We ran DFT-PBEsol on BaMn2PSb (I4mm) (collinear AFM, moments changing sign from one (001) plane to the next) and found that its a-axis lattice constant is 3.872 angstrom, its length of lattice vector c is 13.64 angstrom, its density is 6.494 g/cm^3 and its mean NN distance is 2.518 angstrom.
Experiment gives unstrained Hf0.5Ti0.5O2 (Pbcn) a density of 7.21 g/cm³. We ran DFT-PBEsol on ordered Hf0.5Ti0.5O2 (P-421m) (+0.5% biaxial strain parallel to (001)) and found that its a-axis lattice constant is 4.727 angstrom, its length of lattice vector c is 6.131 angstrom, its density is 7.039 g/cm^3, its mean NN distance is 1.971 angstrom, its minimum first-shell distance around Ti is 1.939 angstrom and its distance from titanium to the furthest atom in its first coordination sphere is 2.017 angstrom.
When intermetallic Ni5Cu7 (P3m1) (-2.4% biaxial strain parallel to (0001)) is calculated with DFT-PBEsol, the a-axis lattice constant is 2.424 angstrom, the length of lattice vector c is 24.89 angstrom, the density is 9.681 g/cm^3, the mean NN distance is 2.424 angstrom, the minimum first-shell distance around Ni is 2.424 angstrom and the distance from nickel to the furthest atom in its first coordination sphere is 2.502 angstrom.
We ran DFT (r2SCAN) on platinum nickel germanide (Pt3Ni3Ge4) (Cm) (at p = 5 GPa) and found that its a-axis lattice constant is 11.75 angstrom, its b-axis lattice constant is 3.318 angstrom, its length of lattice vector c is 7.266 angstrom, its density is 12.33 g/cm^3, its mean NN distance is 2.419 angstrom and its minimum first-shell distance around Pt is 2.425 angstrom.
When intermetallic V4CoNi4 (I4/mmm) is calculated with DFT (r2SCAN), the a-axis lattice constant is 7.775 angstrom, the length of lattice vector c is 3.428 angstrom, the density is 7.972 g/cm^3 and the mean NN distance is 2.464 angstrom.
When ErTlS2 (R-3m) is measured, a = 4.02, c = 22.47 Å (alpha-NaFeO2 type) and the density is 6.9 g/cm³ (alpha-NaFeO2 type). We ran DFT-PBEsol on erbium thallium sulfide (ErTlS2) (R-3m) and found that its a-axis lattice constant is 3.955 angstrom, its length of lattice vector c is 21.72 angstrom, its density is 7.379 g/cm^3 and its mean NN distance is 2.817 angstrom.
We ran r2SCAN+D3(BJ) on niobium tin selenide (NbSn2Se6) (C2/m) (at p = 0.5 GPa) and found that its a-axis lattice constant is 13.78 angstrom, its b-axis lattice constant is 3.691 angstrom, its length of lattice vector c is 9.057 angstrom, its density is 5.948 g/cm^3, its mean NN distance is 2.636 angstrom and its minimum first-shell distance around Nb is 2.593 angstrom.
When intermetallic Co5Ag3 (P3m1) (spin-paired calculation) is calculated with DFT-PBEsol, the a-axis lattice constant is 2.609 angstrom, the length of lattice vector c is 17.06 angstrom, the density is 10.21 g/cm^3 and the mean NN distance is 2.490 angstrom.
We ran DFT (r2SCAN) on hafnium zirconium iridium boride (HfZrIr6B) (F-43m) and found that its a-axis lattice constant is 8.067 angstrom, its density is 18.14 g/cm^3, its mean NN distance is 2.252 angstrom, its minimum first-shell distance around Hf is 2.853 angstrom and its distance from hafnium to the furthest atom in its first coordination sphere is 2.853 angstrom.
We ran DFT (r2SCAN) on Hg6S4SeTe (P3m1) (-3% uniaxial strain along [11-20]) and found that its a-axis lattice constant is 4.319 angstrom, its length of lattice vector c is 21.30 angstrom, its density is 7.605 g/cm^3, its mean NN distance is 2.592 angstrom, its minimum first-shell distance around Se is 2.657 angstrom and its distance from selenium to the furthest atom in its first coordination sphere is 2.682 angstrom.
Experimentally, Mg2SiO4 (Imma) has a = 5.694, b = 11.46, c = 8.256 Å (diffraction, on the paper's own axes) and a density of 3.4729 g/cm³ (beta (modified spinel), from unit cell). When wadsleyite (Mg2SiO4) (Imma) is calculated with DFT (r2SCAN), the a-axis lattice constant is 5.694 angstrom, the b-axis lattice constant is 11.43 angstrom, the length of lattice vector c is 8.232 angstrom, the density is 3.489 g/cm^3, the mean NN distance is 1.780 angstrom and the minimum first-shell distance around Si is 1.636 angstrom.
When intermetallic CoNiCu (P3m1) (at p = 8 GPa) is calculated with DFT-PBEsol, the a-axis lattice constant is 2.434 angstrom, the length of lattice vector c is 6.024 angstrom, the density is 9.734 g/cm^3, the mean NN distance is 2.409 angstrom, the minimum first-shell distance around Co is 2.396 angstrom and the distance from cobalt to the furthest atom in its first coordination sphere is 2.482 angstrom.
We ran hybrid DFT (HSE06) on KCO2H (Cmcm) (-1% biaxial strain in the (100) plane) and found that its a-axis lattice constant is 5.948 angstrom, its b-axis lattice constant is 6.797 angstrom, its length of lattice vector c is 6.977 angstrom, its density is 1.981 g/cm^3, its mean NN distance is 1.513 angstrom and its minimum first-shell distance around K is 2.837 angstrom.
We ran DFT-PBEsol on Ag2HgGeSOTe2 (P1) (+1% biaxial strain parallel to (001)) and found that its a-axis lattice constant is 5.246 angstrom, its b-axis lattice constant is 6.009 angstrom, its length of lattice vector c is 6.865 angstrom, its density is 7.076 g/cm^3, its mean NN distance is 2.293 angstrom and its distance from silver to the furthest atom in its first coordination sphere is 2.990 angstrom.
We ran HSE06+D3 on ScBr2I (C2/m) and found that its a-axis lattice constant is 6.763 angstrom, its b-axis lattice constant is 12.26 angstrom, its length of lattice vector c is 6.959 angstrom, its density is 3.962 g/cm^3, its mean NN distance is 2.707 angstrom and its angle β between the conventional lattice vectors a and c is 105.5 degrees.
Experimentally, unstrained MnAl3 (phase not stated) has a density of 3.896 g/cm³ (X-ray). When MnAl3 (P42/mnm) (+1.6% biaxial strain in the (001) plane) is calculated with DFT-PBEsol, the a-axis lattice constant is 6.298 angstrom, the length of lattice vector c is 6.473 angstrom, the density is 3.515 g/cm^3, the mean NN distance is 2.420 angstrom, the minimum first-shell distance around Mn is 2.414 angstrom and the distance from manganese to the furthest atom in its first coordination sphere is 2.483 angstrom.
We ran DFT (r2SCAN) on W6Mo3Cr3C7N5 (P1) and found that its a-axis lattice constant is 4.924 angstrom, its b-axis lattice constant is 4.925 angstrom, its length of lattice vector c is 11.15 angstrom, its density is 12.06 g/cm^3, its mean NN distance is 2.112 angstrom and its minimum first-shell distance around W is 2.137 angstrom.
When ordered Hg0.6Zn0.4Se (Cm) (+1% uniaxial strain parallel to [100]) is calculated with DFT (r2SCAN), the a-axis lattice constant is 14.16 angstrom, the b-axis lattice constant is 4.198 angstrom, the length of lattice vector c is 10.36 angstrom, the density is 7.003 g/cm^3, the mean NN distance is 2.524 angstrom and the minimum first-shell distance around Hg is 2.665 angstrom.
When PbAg2GeO4 (I222) (at p = 8 GPa) is calculated with DFT (r2SCAN), the a-axis lattice constant is 5.793 angstrom, the b-axis lattice constant is 5.936 angstrom, the length of lattice vector c is 6.416 angstrom, the density is 8.423 g/cm^3, the mean NN distance is 1.984 angstrom and the minimum first-shell distance around Ag is 2.229 angstrom.
When intermetallic CrFeIr2 (Pmmm) (+1% biaxial strain parallel to (001)) is calculated with DFT-PBEsol (remark: doubtful), the a-axis lattice constant is 2.676 angstrom, the b-axis lattice constant is 3.644 angstrom, the length of lattice vector c is 5.289 angstrom, the density is 15.85 g/cm^3, the mean NN distance is 2.618 angstrom and the minimum first-shell distance around Cr is 2.618 angstrom.
We ran hybrid DFT (HSE06) on AuVF6 (R-3) (+3% uniaxial strain along [0001]) and found that its a-axis lattice constant is 5.405 angstrom, its length of lattice vector c is 15.41 angstrom, its density is 4.623 g/cm^3, its mean NN distance is 1.870 angstrom, its minimum first-shell distance around Au is 2.485 angstrom and its distance from gold to the furthest atom in its first coordination sphere is 2.485 angstrom.
We ran DFT (r2SCAN) on barium cadmium nitride (Ba2CdN2) (I4/mmm) (-0.5% uniaxial strain parallel to [110]) and found that its a-axis lattice constant is 4.172 angstrom, its length of lattice vector c is 13.81 angstrom, its density is 5.735 g/cm^3, its mean NN distance is 2.281 angstrom, its minimum first-shell distance around Ba is 2.616 angstrom and its distance from barium to the furthest atom in its first coordination sphere is 2.616 angstrom.
We ran DFT (r2SCAN) on Ag2Cu4Al (Imm2) and found that its a-axis lattice constant is 2.787 angstrom, its b-axis lattice constant is 3.498 angstrom, its length of lattice vector c is 19.53 angstrom, its density is 8.668 g/cm^3 and its mean NN distance is 2.588 angstrom.
When Mg4GaSn5 (P4/mmm) is calculated with DFT (r2SCAN), the a-axis lattice constant is 3.333 angstrom, the length of lattice vector c is 21.03 angstrom, the density is 5.406 g/cm^3, the mean NN distance is 3.155 angstrom, the minimum first-shell distance around Ga is 3.153 angstrom and the distance from gallium to the furthest atom in its first coordination sphere is 3.333 angstrom.